DFT results

| formula | symmetry | case | functional | result | expt. |
|---|---|---|---|---|---|
| AgCuHgGeTe4 | I-4 | - | r²SCAN+rVV10 | net moment 0.0 μB per atom | - |
| Ru3Ge4Sb3(321) | #229 | - | DFT-r2SCAN | surface energy 1.0 J/m² | - |
| Sn3WO6(021) | #2 | - | DFT-r2SCAN | surface energy 0.2 J/m² | - |
| Na5C8S2 | #44 | - | DFT-r2SCAN | density 1.91 g/cm³; energy above competing phases 52 meV/atom; cohesive energy 5.27 eV/atom; states at Fermi level 0.17 per eV per atom | - |
| Cu3BO3 | R-3c | - | r²SCAN+U | energy of formation -1.3 eV per atom | - |
| KBaP | #62 | - | r²SCAN+rVV10 | bulk modulus 27 GPa | - |
| Gd3ZnO(110) | #221 | - | DFT-r2SCAN | surface energy 1.1 J/m² | - |
| BePtS2 | #115 | - | DFT-r2SCAN | shear modulus 45 GPa; Young's modulus 120 GPa | - |
| Cu2HgTiS4 | #111 | temperature: 300 | DFT-r2SCAN | lattice thermal conductivity in its best direction at 300 K by the Boltzmann equation in r2SCAN 1.17 W/(m K); mean lattice thermal conductivity with one isotope of each element at 300 K by the Boltzmann equation in r2SCAN 1.12 W/(m K); share of the heat-carrying phonons' scattering that is by four-phonon collisions at 300 K by the Boltzmann equation in r2SCAN 35.7 %; free path beyond which half of the heat is carried at 300 K by the Boltzmann equation in r2SCAN 9.7 nm; lattice thermal conductivity along a at 300 K by the Boltzmann equation in r2SCAN 1.17 W/(m K); lattice thermal conductivity along b at 300 K by the Boltzmann equation in r2SCAN 1.17 W/(m K) | - |
| MgF2 | Pa-3 | - | DFT-r2SCAN | bulk modulus 116 GPa | bulk modulus = 123 GPa (PdF2 type) |
| Cs3Li2ScF8 | #164 | - | DFT-r2SCAN | volume 18 Å³ per atom | - |
| CaMg30TiO32 | #123 | - | r²SCAN+U | largest atomic moment 1.33 μB; magnetisation 0.04 T; lead of parallel spins over the best other order 1 meV per magnetic atom | - |
| Cs4Rb4Po | #87 | - | DFT-r2SCAN | density 2.20 g/cm³; cohesive energy 1.21 eV/atom | - |
| Sc3Al3C2O5 | #194 | - | r²SCAN+rVV10 | volume 11 Å³ per atom | - |
| Lu4Sb3Se | #65 | - | DFT-r2SCAN | density 8.93 g/cm³; energy above competing phases 4 meV/atom; cohesive energy 4.80 eV/atom; states at Fermi level 0.22 per eV per atom | - |
| AgCdGaTeSe2 | #20 | - | DFT-r2SCAN | net moment 0.0 μB per atom | - |
| SiB4Se4 | #82 | - | HSEsol | net moment 0.0 μB per atom | - |
| LuZrHgTl5 | P4/mmm | (100) surface | DFT-r2SCAN | surface energy 0.6 J/m² | - |
| NaAgCu2O4 | #12 | - | DFT-HSE06 | energy of formation -0.6 eV per atom | - |
| Tl4Ge8S3 | #164 | - | r²SCAN+rVV10 | volume 24 Å³ per atom | - |
| BaSb2B2O7 | #155 | - | r²SCAN+rVV10 | calculated band gap 2.9 eV | - |
| Ba2Ta5Nb10O32 | #146 | gap: own, wavelength: 248, period: 100, width: 30, height: 150 | Meep, on r²SCAN | wire-grid extinction ratio at 248 nm 41.6 dB; wire-grid transmittance at 248 nm 39 % | - |
| beta-MoSi2 | - | - | DFT-HSE06 | calculated least direct gap 1.11 eV | - |
| AuGe4P3 | #215 | - | r²SCAN+rVV10 | density 5.42 g/cm³; energy above competing phases 215 meV/atom; cohesive energy 3.69 eV/atom; states at Fermi level 0.21 per eV per atom | - |
| CuCdSnGeSiAs5 | P1 | - | r²SCAN+rVV10 | net moment 0.0 μB per atom | - |
| Zn2GaAl | R-3m | start: r²SCAN | G0W0 from r²SCAN | lifetime of electrons at 2 eV by G0W0 17.0 fs; inelastic mean free path of electrons at 2 eV by G0W0 21.1 nm; lifetime of holes at 2 eV by G0W0 11.6 fs; inelastic mean free path of holes at 2 eV by G0W0 14.9 nm; inelastic mean free path of electrons at 5 eV by G0W0 4.4 nm | - |
| MgCrRhO4 | #74 | - | r²SCAN+U | energy of formation -2.1 eV per atom | - |
| RbBaSnNbO6 | #186 | - | DFT-r2SCAN | lattice thermal conductivity in its best direction at 300 K by the Boltzmann equation in r2SCAN 1.96 W/(m K) | - |
| BaCaTaN3 | #14 | - | DFT-r2SCAN | net moment 0.0 μB per atom | - |
| GdBO3 | #167 | - | DFT-r2SCAN | volume 12 Å³ per atom | GdBO3 (P63/mmc): volume = 12.60 Å³/atom (diffraction) |
| La2ZnSnO6(11-2) | #14 | - | DFT-r2SCAN | surface energy 1.2 J/m² | - |
| KPtBi | #11 | - | DFT-r2SCAN | calculated band gap 0.0 eV | - |